Computed values

Ge4C (C2/m) was studied in r2SCAN+rVV10 (remark: doubtful: it includes the strain energy of another functional's geometry), where its heat of formation equals 0.38 eV atom⁻¹.
Within DFT-PBE, Mo3WN4 (P3m1, no. 156) (ordering with P3m1 symmetry, 6% of pairs unlike) (remark: doubtful: it includes the strain energy of another functional's geometry) is found to have a heat of formation of -0.35 eV atom⁻¹.
Within PET-OMat-S (machine-learned potential), TiWSe5 (I4mm) is found to have a heat of formation of -0.17 eV atom⁻¹.
Within PET-OMat-S (machine-learned potential), AlIn3N2P2 (P3m1, no. 156) is found to have a heat of formation of -0.02 eV atom⁻¹.
Tl4PbTe3 (I4/mcm) was studied in DFT (LDA), where its heat of formation equals -0.29 eV atom⁻¹.
Within DFT-PBE, B20 nickel monosilicide is found to have a heat of formation of -0.41 eV atom⁻¹. In the lab, NiSi (Pnma) shows a formation enthalpy of -85.9 kJ/mol, or -0.445 eV/atom.
Within r2SCAN+D3(BJ)-ATM, HfSr2GeO6 (Fm-3m, no. 225) is found to have a heat of formation of -3.13 eV atom⁻¹.
PbGePAs (R3m, no. 160) was studied in DFT-r2SCAN (remark: doubtful: it includes the strain energy of another functional's geometry), where its heat of formation equals 0.03 eV atom⁻¹.
ZrHfSi2O8 (Pm, no. 6) was studied in RPBE (remark: doubtful: it includes the strain energy of another functional's geometry), where its heat of formation equals -2.74 eV atom⁻¹.
Ti2Ta3C3Sn2 (P3m1, no. 156) was studied in PET-OMat-S (machine-learned potential), where its heat of formation equals 0.43 eV atom⁻¹.
Within PBE+U, MnLi3Cs2O4 (Ibam, no. 72) is found to have a heat of formation of -1.91 eV atom⁻¹.
Ni2CoWSi8 (P4mm, no. 99) was studied in DFT-PBE, where its heat of formation equals -0.26 eV atom⁻¹.
Pt2SSe3 (P3m1) was studied in PBE+D3(BJ), where its heat of formation equals -0.38 eV atom⁻¹.
MoTaTi2Si4 (Pmm2, no. 25) was studied in AM05 (remark: doubtful: it includes the strain energy of another functional's geometry), where its heat of formation equals -0.49 eV atom⁻¹.
Within MACE-MPA-0 (machine-learned potential), CuSe (P63mc) is found to have a heat of formation of -0.13 eV atom⁻¹. As measured, CuSe (P63/mmc) has a formation enthalpy of -39.6 kJ/mol (at 298 K, by calorimetry).
FeCs2AsI (Ima2, no. 46) was studied in PET-OMat-S (machine-learned potential) (remark: doubtful: it relaxed to a cell whose proportions differ from the given one's by over 8%), where its heat of formation equals -0.45 eV atom⁻¹.
Within DFT (LDA), CsNS (Amm2, no. 38) is found to have a heat of formation of -0.14 eV atom⁻¹.
Sc4Y3N7 (R-3m, no. 166) (ordering with R-3m symmetry, 29% of pairs unlike) was studied in DFT-PBE (remark: doubtful: it includes the strain energy of another functional's geometry), where its heat of formation equals -1.78 eV atom⁻¹.
Sn2PtSe6 (P-3m1) was studied in PBE+D3(BJ), where its heat of formation equals -0.37 eV atom⁻¹.
Ga7P6As (R3m, no. 160) was studied in DFT-PBE, where its heat of formation equals -0.41 eV atom⁻¹.
NbTaNa2O6 (P4/mmm, no. 123) was studied in DFT (LDA), where its heat of formation equals -2.97 eV atom⁻¹.
GaAl2Sb2As (Imm2) was studied in MACE-MPA-0 (machine-learned potential), where its heat of formation equals -0.23 eV atom⁻¹.
Within DFT-PBE, Mg2SSe (R3m) is found to have a heat of formation of -1.33 eV atom⁻¹.
MgCo3O4 (Amm2) was studied in DFT-r2SCAN (remark: not the ground state), where its heat of formation equals -1.55 eV atom⁻¹.